First-principles data

Formula, Space group, Case, Method, Remark, Result, experimental value
niobium monoxide (NbO), No. 221, -, DFT (r2SCAN), -, a-axis lattice constant 4.218 angstrom, a = 4.21 Å (X-ray diffraction)
Li₂Mn₃NbO₈, No. 12, "Mg dopant on a Mn site (site 2 of 2), sublattice concentration 1/6", DFT (PBE), doubtful, a-axis lattice constant 10.15 angstrom; length of lattice vector c 6.103 angstrom, -
InGa2AsSb2, I-4m2, "Sn substituting for In, 1 in 5", DFT (r2SCAN), -, a-axis lattice constant 4.336 angstrom; length of lattice vector c 18.55 angstrom; avg. dopant–NN distance (4 neighbors) 2.817 angstrom; relative change in volume per atom 1.334 %, -
ordered In₀.₆Ga₀.₂Al₀.₂P, No. 160, -, DFT (PBEsol), -, a-axis lattice constant 4.035 angstrom; length of lattice vector c 49.58 angstrom, -
pyrite-type palladium diselenide, -, "S dopant on a Se site, sublattice concentration 1/16", DFT (r2SCAN), -, a-axis lattice constant 6.219 angstrom; avg. dopant–NN distance (4 neighbors) 2.492 angstrom; relative change in volume per atom -0.852 %, -
tin monoxide (SnO), No. 31, -, rVV10, -, a-axis lattice constant 3.410 angstrom; lattice parameter b 5.887 angstrom; length of lattice vector c 3.926 angstrom; density 5.677 g/cm³; nearest-neighbor distance averaged over all atoms 2.167 angstrom; mean spacing of neighbouring layers 5.887 angstrom, "SnO (tetragonal, P4/nmm): density = 6.45 g/cm³ (298 K)"
MnC₂O₆, No. 14, -, PBE+D3(BJ), -, a-axis lattice constant 4.849 angstrom; lattice parameter b 6.781 angstrom; length of lattice vector c 7.765 angstrom; density 2.301 g/cm³; nearest-neighbor distance averaged over all atoms 1.360 angstrom; lattice parameter β (conventional cell) 98.58 degrees, -
ordered TaW₀.₅Mo₀.₅S₄, No. 1, "P dopant on a S site (site 2 of 8), sublattice concentration 1/16", PBE+D3(BJ), -, a-axis lattice constant 3.237 angstrom; lattice parameter b 5.604 angstrom; length of lattice vector c 12.37 angstrom; avg. dopant–NN distance (3 neighbors) 2.450 angstrom; relative change in volume per atom -0.553 %, -
ZnBi₂Se₄, -, "As dopant on a Se site (next to 3 Zn) in a sheet, 25% As-doped", DFT (PBEsol), -, a-axis lattice constant 3.944 angstrom; separation of the outermost nuclei along the surface normal 10.11 angstrom; avg. dopant–NN distance (3 neighbors) 2.628 angstrom; areal strain based on area per atom -3.529 %, -
Cu5Zn, P-3m1, -, DFT (PBEsol), -, a-axis lattice constant 2.558 angstrom; length of lattice vector c 12.46 angstrom; density 9.009 g/cm³; nearest-neighbor distance averaged over all atoms 2.535 angstrom; minimum nearest-neighbour distance 2.530 angstrom, -
WTiC2, R-3m, -, DFT (PBEsol), -, a-axis lattice constant 3.043 angstrom; length of lattice vector c 14.98 angstrom; density 10.61 g/cm³; nearest-neighbor distance averaged over all atoms 2.152 angstrom; minimum nearest-neighbour distance 2.149 angstrom, -
CaZrSb₂, No. 166, -, DFT (PBE), -, a-axis lattice constant 4.209 angstrom; length of lattice vector c 22.12 angstrom; density 5.502 g/cm³; nearest-neighbor distance averaged over all atoms 3.003 angstrom; minimum nearest-neighbour distance 2.954 angstrom, -
Na4Fe3ZnAs4, Pmm2, "Pb substituting for As (next to 3 Fe and 1 Zn), 25% Pb", DFT (PBE), -, a-axis lattice constant 3.955 angstrom; lattice parameter b 8.039 angstrom; length of lattice vector c 7.629 angstrom; avg. dopant–NN distance (4 neighbors) 2.774 angstrom; relative change in volume per atom 6.384 %, -
ordered InSe₀.₅S₀.₅, No. 160, -, PBE+D3(BJ), -, a-axis lattice constant 3.959 angstrom; length of lattice vector c 48.97 angstrom; density 5.106 g/cm³; nearest-neighbor distance averaged over all atoms 2.598 angstrom; mean spacing of neighbouring layers 8.161 angstrom, -
kotoite (Mg₃B₂O₆), -, -, DFT (PBEsol), -, a-axis lattice constant 4.503 angstrom; lattice parameter b 5.378 angstrom; length of lattice vector c 8.426 angstrom; density 3.101 g/cm³; nearest-neighbor distance averaged over all atoms 1.571 angstrom; mean Mg–neighbor distance (6 nearest neighbors) 2.099 angstrom, "a = 4.497, b = 5.398, c = 8.416 Å (diffraction, on the paper's own axes), density = 3.04 g/cm³ (kotoite)"
ScAlN2, Pmmm, under +1.6% of biaxial strain in the (100) plane ({110} on the underlying cubic axes), DFT (PBEsol), -, a-axis lattice constant 3.015 angstrom; lattice parameter b 3.082 angstrom; length of lattice vector c 4.379 angstrom, -
β-indium monoselenide, No. 194, "As dopant on a Se site, sublattice concentration 1/16", r2SCAN+D3(BJ), -, a-axis lattice constant 4.050 angstrom; length of lattice vector c 16.66 angstrom; avg. dopant–NN distance (3 neighbors) 2.582 angstrom; relative change in volume per atom -0.352 %, -
ordered Sc₀.₈In₀.₂N, No. 166, -, DFT-LDA, -, a-axis lattice constant 3.173 angstrom; length of lattice vector c 38.51 angstrom, -
wurtzite mercury sulfide, -, -, DFT (r2SCAN), -, a-axis lattice constant 4.201 angstrom; length of lattice vector c 6.855 angstrom; density 7.374 g/cm³; nearest-neighbor distance averaged over all atoms 2.569 angstrom; minimum nearest-neighbour distance 2.569 angstrom, HgS (P3121): density = 8.09 g/cm³ (vermilion)
Bi2O2Te, -, "(101) film, about 8 Å thick (on the ordered crystal's own axes)", DFT (PBEsol), -, a-axis lattice constant 3.967 angstrom; lattice parameter b 13.23 angstrom; nearest-neighbor distance averaged over all atoms 2.350 angstrom; separation of the outermost nuclei along the surface normal 5.853 angstrom, -
Ga₅BP₆, No. 156, "C dopant on a P site (site 3 of 6), sublattice concentration 1/18", DFT (r2SCAN), -, a-axis lattice constant 3.696 angstrom; length of lattice vector c 18.52 angstrom; avg. dopant–NN distance (4 neighbors) 1.998 angstrom; relative change in volume per atom -2.964 %, -
TiWAl₆, No. 12, "Ga dopant on an Al site (next to 8 Al, 2 Ti and 2 W), sublattice concentration 1/18", DFT (r2SCAN), -, a-axis lattice constant 9.216 angstrom; lattice parameter b 3.775 angstrom; length of lattice vector c 7.621 angstrom; avg. dopant–NN distance (12 neighbors) 2.783 angstrom; relative change in volume per atom -0.004 %, -
Sr₂TiTaO₆, No. 123, "Na dopant on a Sr site, sublattice concentration 1/8", DFT (PBEsol), -, a-axis lattice constant 3.959 angstrom; length of lattice vector c 7.919 angstrom; avg. dopant–NN distance (12 neighbors) 2.843 angstrom; relative change in volume per atom -0.645 %, -
ruthenium(III) bromide (RuBr₃), No. 193, "S dopant on a Br site, sublattice concentration 1/18", PBE+D3(BJ), -, a-axis lattice constant 6.381 angstrom; length of lattice vector c 5.832 angstrom; avg. dopant–NN distance (2 neighbors) 2.205 angstrom; relative change in volume per atom -0.927 %, -